the magnesium silver tin sulfide MgAg<sub>2</sub>SnS<sub>4</sub> (space group P-42m) ((001) biaxial strain, ε = -1%) was studied in PBEsol, where its theoretical E<sub>g</sub>^dir equals 0.440 eV. C<sub>5</sub>MoSi<sub>3</sub>Ti (space group P3m1) was studied in PET-OMat-S (machine-learned potential), where its Hill shear modulus equals 82.11 GPa, its Young's modulus E in the Hill approximation equals 214.8 GPa, its stiffness matrix element C11 equals 320.7 GPa, its stiffness matrix element C12 equals 99.08 GPa, its stiffness matrix element C13 equals 116.7 GPa and its stiffness matrix element C33 equals 376.6 GPa. intermetallic ScRuZn<sub>2</sub> (space group I4/mmm) was studied in PET-OMAD-S (machine-learned potential), where its formation enthalpy equals -0.40 eV per atom. 1T-platinum disulphide was studied in r2SCAN+D3(BJ) (remark: without LO-TO splitting), where its ω<sub>max</sub>(Γ) equals 346 1/cm. Experiment gives PtS2 (P-3m1) a highest zone-centre phonon of 343 cm⁻¹ (film, Raman). Within r2SCAN, BeSTe<sub>3</sub>Zn<sub>3</sub> (space group R3m) is found to have a frequency of the lowest Γ-point optical mode (negative values denote imaginary frequencies) of 65.20 1/cm, a mean clamped-ion dielectric constant of 7.116 and a zero-frequency electronic refractive index (directional average) of 2.667. Within HSE06, the scandium gallium aluminum nitride Sc<sub>3</sub>Ga<sub>2</sub>Al<sub>2</sub>N<sub>7</sub> (space group R-3m) is found to have a theoretical E<sub>g</sub>^dir of 2.174 eV. Within HSE06, the barium copper cadmium arsenide Ba<sub>3</sub>Cu<sub>2</sub>Cd<sub>2</sub>As<sub>4</sub> (space group P-3m1) is found to have a theoretical bandgap of 0.88 eV. intermetallic Mg<sub>2</sub>In<sub>3</sub> (space group R-3m) was studied in r2SCAN, where its cell volume per atom equals 23.8 Å³/atom.